Calculated properties

Ca2Ni3Mn2O12 in P-1; r²SCAN+U; calculated density: 4.25 g/cm³; signed distance to the hull of all other phases (positive above): 35 meV/atom
Mg9S8F2 in P-4m2; PBE; total magnetic moment per atom: 0.0 μB/atom
Mn5O8 in C2/m; r²SCAN+U; atomic volume: 11 Å³ per atom; vs experiment: volume = 10.42 Å³/atom (diffraction)
Eu2OsH6 in P63mc; r2SCAN; formation enthalpy: -0.6 eV/atom
népouite (nickel silicate hydroxide) in P31m; r²SCAN+U+rVV10; calculated band-gap energy: 3.3 eV
NaBa2VO4(O2) in I4/mcm; r2SCAN; calculated density: 4.57 g/cm³; signed distance to the hull of all other phases (positive above): 109 meV/atom; E_coh per atom: 5.19 eV/atom
Rb3TaS4 in I-43m; r2SCAN; atomic volume: 33 Å³ per atom
Ca2ScSbO6 in R3; r²SCANh; formation enthalpy: -3.0 eV/atom